Relaxed structures from a DFT study of In2O3 (Ia-3) with P on 3.12% of the In sites (9.5×10²⁰ cm⁻³); periodic array of neutral dopants, site beside 6 O, at the undoped r2SCAN lattice

They can include metastable forms, forms that only their symmetry keeps from distorting, and reference structures, such as a clean host or a free molecule. Many lattices were held, and may come from another functional.

A doped cell (31 In, 48 O and 1 P atoms), relaxed in r2SCAN on the undoped crystal's lattice:
80
Lattice="10.1568 0 0 0 10.1568 0 0 0 10.1568" pbc="T T T"
P 0 0 0
In 5.078 0 0
In 7.661 2.149 0.038
In 0 5.078 0
In 5.078 5.078 0
In 2.52 2.865 0.051
O 8.994 8.982 0.666
O 3.701 1.36 0.95
O 6.535 3.734 0.974
O 1.419 6.499 0.96
O 9.491 1.162 1.174
O 1.174 9.491 1.162
O 6.049 6.539 1.317
O 4.002 8.757 1.347
O 6.499 0.96 1.419
O 0.95 3.701 1.36
O 3.729 4.117 1.436
O 8.81 6.155 1.4
In 0.038 7.661 2.149
In 5.104 2.564 2.208
In 2.865 0.051 2.52
In 7.289 5.109 2.532
In 8.007 10.119 2.496
In 2.208 5.104 2.564
In 0.051 2.52 2.865
In 5.048 7.624 2.868
O 8.84 4.108 3.617
O 6.423 9.183 3.622
O 1.36 0.95 3.701
O 4.117 1.436 3.729
O 6.065 3.666 3.738
O 3.738 6.065 3.666
O 0.974 6.535 3.734
O 9.197 8.738 3.657
O 8.757 1.347 4.002
O 1.436 3.729 4.117
O 6.49 6.419 4.092
O 3.617 8.84 4.108
In 7.624 2.868 5.048
In 0 0 5.078
In 5.078 0 5.078
In 2.564 2.208 5.104
In 0 5.078 5.078
In 5.078 5.078 5.078
In 2.532 7.289 5.109
In 7.593 7.949 5.053
O 6.539 1.317 6.049
O 8.721 6.427 6.04
O 3.666 3.738 6.065
O 1.4 8.81 6.155
O 9.183 3.622 6.423
O 4.092 6.49 6.419
O 6.04 8.721 6.427
O 3.734 0.974 6.535
O 0.96 1.419 6.499
O 6.419 4.092 6.49
O 1.317 6.049 6.539
O 8.797 9.207 6.456
In 5.109 2.532 7.289
In 10.105 7.637 7.292
In 2.868 5.048 7.624
In 7.949 5.053 7.593
In 7.292 10.105 7.637
In 2.149 0.038 7.661
In 5.053 7.593 7.949
In 10.119 2.496 8.007
O 6.427 6.04 8.721
O 3.657 9.197 8.738
O 6.155 1.4 8.81
O 4.108 3.617 8.84
O 1.347 4.002 8.757
O 9.207 6.456 8.797
O 8.982 0.666 8.994
O 0.666 8.994 8.982
O 8.738 3.657 9.197
O 3.622 6.423 9.183
O 6.456 8.797 9.207
O 1.162 1.174 9.491
In 7.637 7.292 10.105
In 2.496 8.007 10.119

A doped cell (31 In, 48 O and 1 P atoms), relaxed in r2SCAN on the undoped crystal's lattice:
80
Lattice="10.1568 0 0 0 10.1568 0 0 0 10.1568" pbc="T T T"
In 0.018 0.061 0.013
In 2.508 2.876 0.016
In 5.049 5.07 0.035
In 7.676 7.339 0.048
In 2.552 7.984 0.011
In 5.077 10.143 0.022
O 6.537 3.758 0.948
O 3.647 1.341 0.972
O 1.49 6.446 1.005
O 8.749 8.891 1.014
O 9.161 1.504 1.287
O 0.937 3.699 1.301
O 6.075 6.501 1.288
O 4.117 8.73 1.343
O 6.409 0.983 1.427
O 3.747 4.091 1.447
O 1.335 9.203 1.439
O 8.841 6.062 1.457
In 5.082 2.536 2.214
In 0.022 7.632 2.227
In 2.881 0.002 2.541
In 7.945 0.002 2.541
In 2.202 5.08 2.539
In 7.312 5.08 2.541
In 0.021 2.528 2.855
In 5.081 7.623 2.867
O 1.334 0.957 3.643
O 8.841 4.098 3.623
O 3.747 6.069 3.634
O 4.117 1.431 3.74
O 6.409 9.177 3.656
O 6.075 3.659 3.794
O 0.938 6.46 3.779
O 9.162 8.654 3.797
O 8.747 1.269 4.07
O 1.491 3.713 4.075
O 6.537 6.402 4.133
O 3.647 8.82 4.11
In 7.675 2.823 5.035
In 5.049 5.091 5.045
In 5.078 0.018 5.06
In 2.552 2.175 5.071
In 0.042 4.963 5.096
In 2.508 7.285 5.065
In 7.57 7.947 5.108
In 0.016 10.1 5.07
O 6.496 1.404 6.072
O 3.722 3.73 6.064
O 1.409 8.774 6.084
O 9.313 3.429 6.189
O 1.013 1.35 6.393
O 4.078 6.494 6.408
O 6.033 8.772 6.412
O 3.749 0.957 6.5
O 1.245 6.037 6.521
O 8.801 9.042 6.537
O 8.256 6.021 6.644
O 6.516 4.217 6.709
In 5.034 2.49 7.322
In 0.02 7.606 7.402
In 2.208 0.002 7.619
In 7.29 0.002 7.619
In 2.858 5.081 7.619
P 7.486 5.085 7.619
In 0.019 2.557 7.837
In 5.035 7.672 7.917
O 6.515 5.951 8.529
O 8.26 4.151 8.593
O 8.8 1.121 8.701
O 1.245 4.124 8.716
O 3.749 9.204 8.739
O 6.032 1.39 8.827
O 4.079 3.667 8.829
O 1.013 8.811 8.846
O 9.313 6.736 9.049
O 1.409 1.387 9.155
O 3.722 6.431 9.174
O 6.497 8.76 9.168
In 7.57 2.213 10.131
In 0.039 5.197 10.139
